DFT results

1. lead chloride iodide (#62): rev-vdW-DF2 mass per unit volume 6.76 g/cm3, energy above the convex hull of competing phases -2 meV per atom
2. MnFe2O2F4 (P42/mnm): r2SCAN+U+rVV10 cell volume per atom 11 Å³/atom
3. Cs2LiVO4 (#36): r2SCAN+rVV10 shear modulus 12 GPa, E 34 GPa
4. Cs3AgO2 (#15): r²SCAN cell volume per atom 30 Å³/atom
5. Co3SnO6 (#146): r2SCAN+U formation energy per atom -1.4 eV atom⁻¹
6. ScNbAs2 (#194), no spin: r²SCAN formation energy per atom -1.1 eV atom⁻¹
7. Ba2LuUO6 (#225): r²SCAN largest atomic magnetic moment 0.88 μ_B, net magnetization 0.00 T, energy change from FM to the most stable non-FM ordering -1 meV per magnetic atom
8. elpasolite Cs2KScCl6: r2SCAN0 calculated band gap 6.8 eV
9. barium cerate (#148): GGA-PBE formation energy per atom -3.1 eV atom⁻¹; vs observed: BaCeO3 (perovskite, Pnma): formation enthalpy -1688.6 kJ/mol (powder, 298 K, solution calorimetry)
10. ScMgCuHg (F-43m): r²SCAN cell volume per atom 18 Å³/atom
11. CrNi3B4 (#6): r²SCAN energy above the convex hull of competing phases 22 meV per atom, electronic density of states at the Fermi level N(E_F) 0.34 per eV per atom
12. CaCu3(OH)6Cl2 (#5): r2SCAN+rVV10 cell volume per atom 11 Å³/atom
13. Na2PdSb2 (#63): r2SCAN+rVV10 mass per unit volume 5.03 g/cm3, energy above the convex hull of competing phases 34 meV per atom, cohesive energy per atom 2.91 eV atom⁻¹
14. TiTaSb (I4/mmm): GGA-PBE bulk modulus K 126 GPa
15. CuCo2InTe4 (I-42m): r²SCAN net magnetic moment μ 0.0 μB per atom
16. AuBrF (#122): rev-vdW-DF2 cell volume per atom 22 Å³/atom
17. U2Co3Si5 (#72): r²SCAN formation energy per atom -0.6 eV atom⁻¹
18. MnVReO7 (#146): r2SCAN+U cell volume per atom 19 Å³/atom
19. orthorhombic NdNiO3: r²SCAN cell volume per atom 11 Å³/atom; vs observed: volume 11.04 Å³/atom (diffraction)
20. NaBi3O4Cl2 (#38): HSE06+D3 calculated band gap 3.6 eV; vs observed: NaBi3O4Cl2 (alloy, I4/mmm): band gap 3.04 eV (UV-vis diffuse reflectance)
21. CaBe(CO3)2 (#5): an optimally tuned hybrid (PBE-based) excess of the minimum direct energy gap over E_g as predicted by the optimally tuned hybrid 0.10 eV, tuned short-range Hartree–Fock exchange fraction 39.1 %, position variance ⟨r²⟩ − ⟨r⟩² of the tuning Wannier function 2.01 Å²
22. GdPt2 (#194): r²SCAN largest atomic magnetic moment 7.11 μ_B, net magnetization 1.47 T, absolute spin polarisation at the Fermi level 10 %, energy change from FM to the most stable non-FM ordering 5 meV per magnetic atom; vs observed: GdPt2 (Fd-3m): net moment 2.33 μB/atom (roughly, by magnetic measurements)
23. BeCo2O4 (#62): r2SCAN+U calculated smallest direct gap 2.42 eV
24. Ti5Mo5Ge2B4 (#8): PBEsol, fully quasi-harmonic direction-averaged CLTE (PBEsol, full QHA, T = 300 K) 6.1 ppm/°C
25. Lu3Ta2O9(OH) (#7): r2SCANh calculated band gap 5.3 eV
26. Cs3TaS4 (I-43m): r²SCAN high-frequency dielectric constant ε_∞ (r2SCAN) 3.42
27. witherite (barium carbonate) (#62): r²SCAN net magnetic moment μ 0.0 μB per atom
28. rubidium tungstate (#12): DFT-LDA cell volume per atom 19 Å³/atom; vs observed: volume 20.38 Å³/atom (diffraction)
29. antiperovskite Ca3PN (#62): diffusion Monte Carlo on cohesion (with LDA's fixed nodes) atomisation energy per atom calculated with diffusion QMC 3.93 eV atom⁻¹
30. Rb3Lu2Cl9 (#164): HSE calculated smallest direct gap 6.20 eV
31. CaSc2ZnN (P4/mmm): r²SCAN largest atomic magnetic moment 0.06 μ_B, net magnetization 0.05 T, absolute spin polarisation at the Fermi level 16 %, energy change from FM to the most stable non-FM ordering 1 meV per magnetic atom
32. Cs2AuSbBr6 (#225): r2SCAN+rVV10 calculated band gap 0.0 eV